MACE-MPA-0 (machine-learned potential) gives BaAuSn [P63/mmc] an E_f of -0.70 eV per atom.
PET-MAD-S 1.6 (machine-learned potential) predicts that the (11-20) surface of Ca4MgTe5 [R-3m] (8.8 Å film) has a γ_surf of 0.61 J m-2.
HSE06+D3(BJ) gives ordered Ta0.5Nb0.5SnS2Se2 [#2] an electronic DOS in a window of about ±0.4 eV centered on the Fermi energy of 0.275 states/eV per atom.
DFT (PBEsol) predicts that InTaO3 [C2/m] has an atomic volume of 16.3 Å³/atom.
DFT (PBEsol) predicts that a slab cut parallel to the (110) plane of Mn4FePtNi4 (about 9 Å thick (on the ordered crystal's own axes), with Cr for the outermost Mn) has a net magnetic moment μ of 2.11 Bohr magnetons per atom.
r2SCAN+D3(BJ) gives stage-2 lithiated graphite (LiC12) an atomic volume of 8.5 Å³/atom.
DFT (PBEsol) predicts that Nb substituting for Sc in Sc3Ir2CoSn3 [#189] (1 in 9) (remark: doubtful) has an electronic DOS in a window of about ±0.4 eV centered on the Fermi energy of 0.514 states/eV per atom, a net spin magnetisation per cell of 0.000 Bohr magnetons and a largest on-site spin moment of 0.000 Bohr magnetons.
PBEsol+SOC predicts that Ta2Co3Au2 (0001) [#166] (13.3 Å film) (remark: doubtful: it includes the strain energy of another functional's geometry) has a γ_surf of 1.51 J m-2.
Experiment gives K2GeF6 (P-3m1) a formation enthalpy of -2603 kJ/mol, or -2.998 eV per atom (at 298 K, by solution calorimetry). DFT-LDA predicts that cubic K2GeF6 (remark: doubtful: it includes the strain energy of another functional's geometry) has an E_f of -3.00 eV per atom.
r2SCAN meta-GGA gives Cu7Zn2 (10-10) [#189] (12.0 Å film) a mean nearest-neighbour distance of 2.452 angstrom, a film thickness t from the outermost nuclear positions of 10.37 angstrom and a shortest interatomic distance of 2.416 angstrom.
optB86b-vdW gives a neutral Al vacancy (site 4 of 9) in Pt5NiAl9 [#156] (45-atom cell, from the pure elements) (remark: doubtful: it includes the strain energy of another functional's geometry) an E_f of 2.18 eV.
r2SCAN+rVV10 gives a neutral Se vacancy (next to 3 Ca, 1 Mn and 2 Sn) in Ca2MnSnSe4 [P2/m] (32-atom cell, from the pure elements) (remark: doubtful: it includes the strain energy of another functional's geometry) an E_f of 3.62 eV.